First-principles data

trigonal Cd2HgZnS4 [P3m1] (-1.6% biaxial strain in the (0001) plane) was studied in Stillinger-Weber (force field), where its mean atomic volume equals 23.0 Å³/atom. Within r2SCAN, orthorhombic Hf2GeSiO8 [Cmm2] is found to have a mean atomic volume of 10.4 Å³/atom. alpha-Sn [Fd-3m] (+1.6% uniaxial strain along [001]) was studied in GFN1-xTB (tight binding), where its mean atomic volume equals 34.5 Å³/atom. In the lab, unstrained Sn (Fd-3m) shows a volume of 34.19 Å³/atom (diffraction). HfNb3O8 [C2/m] was studied in r2SCAN, where its ρ equals 6.753 g/cc, its average nearest-neighbor distance equals 2.039 Å, its lattice parameter a equals 9.744 Å, its unit cell dimension b equals 6.095 Å, its c lattice constant equals 4.846 Å and its conventional-cell β equals 90.78 deg.